First-principles data

| Formula | Symmetry | Case | measured | Functional | Calculated band gap [eV] |
|---|---|---|---|---|---|
| TiSiO4 | Cmmm | biaxially strained by +1.6% in the (010) plane, cell otherwise fixed | - | DFT-HSE06 | 2.60 |
| ZnLiN | P42/mmc | - | ZnLiN (F-43m): band gap = 1.91 eV (at an unstated temperature) | DFT-HSE06 | 1.03 |
| PbCsBr3 | I4/mcm | - | - | WC | 1.59 |
| hcp Sr | P63/mmc | - | Sr (phase not stated): band gap = 0 eV (metallic, no gap) | WC | 0.00 |
| TiHf3O8 | P-4m2 | - | - | DFT-HSE06 | 3.83 |
| In5PAs4 | I-4 | -2% biaxial strain in the (001) plane | - | DFT-PBEsol | 0.00 |
| baddeleyite-type HfO2 | - | +3% [100] uniaxial strain | unstrained HfO2 (P21/c): band gap = 5.9 eV | HSE06@PBE | 5.70 |
| GeSi7 | R3 | +0.8% isotropic strain within the (0001) plane | - | optB88-vdW | 0.00 |
| ZnMgSe2 | Fd-3m | - | - | PBE0 | 1.98 |
| wurtzite ZnS | - | - | band gap = 3.91 eV (2H, 2 K, gap at Gamma) | HSE06@PBE | 3.46 |
| CuLuPI | P3m1 | - | - | DFT-HSE06 | 2.37 |
| TiZr3Si4 | Pm | uniaxial [010] strain of -3%, laterally clamped | - | DFT (LDA) | 0.00 |
| AlInAsSb | Pmm2 | - | - | DFT-HSE06 | 0.76 |
| InB2N3 | Fmm2 | - | - | PBE0@PBE | 3.92 |
| Ga3InSe4 | P3m1 | +1.5% [11-20] uniaxial strain | - | PBE+D3(BJ) | 0.43 |
| InGaO3 | R-3 | +1.6% uniaxial strain along [0001], other dimensions held | unstrained InGaO3 (β-Ga2O3 type, C2/m): band gap = 3.3 eV (approximate) | HSE06+D3(BJ) | 3.32 |
| Sn2Cu5Ag | Pm | - | - | MS2 | 0.00 |
| KNbO3 | Pm-3m | - | - | PBE0@PBE | 4.04 |
| Pd2PSb2Br | P21 | - | - | WC | 0.00 |
| SnSiN2O | Cc | - | - | GW (G0W0@PBE) | 3.79 |
| Ga2Al3Sb4As | Imm2 | - | - | MS2 | 0.87 |
| Ta2O5 | Cmmm | +1.5% [010] uniaxial strain | Ta2O5 (phase not stated): band gap = 4.0 eV (n-type) | PBE0@PBE | 4.70 |
| Sn4Pt | Ccce | - | band gap = 0 eV (orthorhombic Sn4Pt type, metallic, no gap) | MS2 | 0.00 |
| ScY3O6 | R3 | - | - | DFT-PBEsol | 4.53 |